Computed values

Q: What does DFT (LDA) give for Nb8Al in I4/mmm?
A: The theoretical energy band gap is 0.0 eV.

Task: estimate the rVV10 result for C8H7SbO2 in P21 (remark: doubtful).
Answer: directionally averaged hole effective mass (harmonic mean) 4.987 m0

Task: estimate the PBEsol+SOC result for ZrCoNiCu in Pmmm.
Answer: N(E) within ~0.2 eV of EF 0.260 states/eV per atom

Q: What does HSE06+D3(BJ) give for SnO in Pmn21?
A: The theoretical energy band gap is 1.8 eV.
In the lab, SnO (P4/nmm) shows a band gap of 0.7 eV (indirect, optical absorption).

Q: What does DFT-PBEsol give for NaBaHfNbO6 in F-43m?
A: The volume per atom is 13 Å^3/atom.

Task: estimate the PET-OMAD-S+D3(BJ) (machine-learned potential) result for TiSnPt2S8 in C2/m.
Answer: incompressibility 51 GPa

Task: estimate the r2SCAN+rVV10 result for C9H5N in P-1.
Answer: volume per atom 11 Å^3/atom
In the lab, it shows a volume of 11.57 Å³/atom (173 K, diffraction).

Task: estimate the MVS result for Hf3Ir5 in Pbam (remark: doubtful: the average over energy may be far from the value at the Fermi level itself, and can even change the other way).
Answer: N(E) within ~0.4 eV of EF 0.332 states/eV per atom

Q: What does r2SCAN+D3(BJ)-ATM+SOC give for C14H24Sn2 in C2/m?
A: The volume per atom is 11 Å^3/atom.

Task: estimate the DFT (r2SCAN) result for Pb2Ge3C in Cm (at 8 GPa).
Answer: N(E) within ~0.2 eV of EF 0.086 states/eV per atom

Q: What does HSE06+D3 give for HfZrTiSe6 in P312 (+1.5% isotropic strain within the (0001) plane)?
A: The theoretical energy band gap is 0.9 eV.

Q: What does DFT (r2SCAN) give for Ti5Ni3 in P4/mmm?
A: The volume per atom is 14 Å^3/atom.

Task: estimate the DFT (LDA) result for TaSn3Te8 in P-3m1 (remark: doubtful: it includes the strain energy of another functional's geometry).
Answer: formation energy from the elements -0.1 eV atom⁻¹

Task: estimate the rVV10 result for C50H60N4S2 in P-1 (remark: doubtful: the cell isn't fully relaxed; without LO-TO splitting).
Answer: maximum zone-center phonon frequency (no LO-TO splitting) 3116 cm^-1

Q: What does DFT (r2SCAN) give for Ge10SiC in Cm (pressure: 4 GPa)?
A: The volume per atom is 20 Å^3/atom.

Q: What does DFT (r2SCAN) give for Li8SnGeO8 in Amm2?
A: The directionally averaged hole effective mass (harmonic mean) is 1.568 m0 and the 50th-percentile optical transition energy is 10.25 eV.

Q: What does GFN1-xTB (tight binding) give for SnSi7C2 in Imm2 (remark: doubtful: it relaxed to a cell whose proportions differ from the given one's by over 8%)?
A: The volume per atom is 16 Å^3/atom.

Task: estimate the r2SCAN0 result for MgCd3O4 in Cmmm (Cmmm order).
Answer: theoretical energy band gap 2.4 eV

Q: What does DFT (r2SCAN) give for MgCdHgSe3 in C2221?
A: The formation energy from the elements is -0.8 eV atom⁻¹.

Q: What does DFT-PBEsol give for GaNbO4 in P1?
A: The lattice constant a is 6.578 Å, the length of lattice vector b is 7.226 Å, the unit-cell edge length c is 7.811 Å, the density is 4.973 g cm⁻³ and the mean distance to the closest neighbouring atom is 1.842 Å.

Q: What does DFT (r2SCAN) give for BaZrSnO5 in C2/c?
A: The optical absorption threshold at 10 per micron is 4.291 eV, the R at 589 nm is 11.48 %, the index of refraction at 589 nm is 2.025, the extinction coefficient κ (λ = 589 nm) is 0.000, the index of refraction at 193 nm is 2.142 and the extinction coefficient κ (λ = 193 nm) is 1.195.

Q: What does DFT (r2SCAN) give for FePt5 in Cmmm (alternating spin-up and spin-down (110) planes) (remark: doubtful: it includes the strain energy of another functional's geometry)?
A: The ΔE relative to the FM-initialized calculation is 49.36 meV per Fe atom.

Q: What does DFT-PBEsol give for YMn3Al9 in C2/m?
A: The volume per atom is 15 Å^3/atom.

Q: What does BEEF-vdW give for C6H12Cl2HgN4Se3 in P-1 (remark: doubtful: it includes the strain energy of another functional's geometry)?
A: The formation energy from the elements is -0.1 eV atom⁻¹.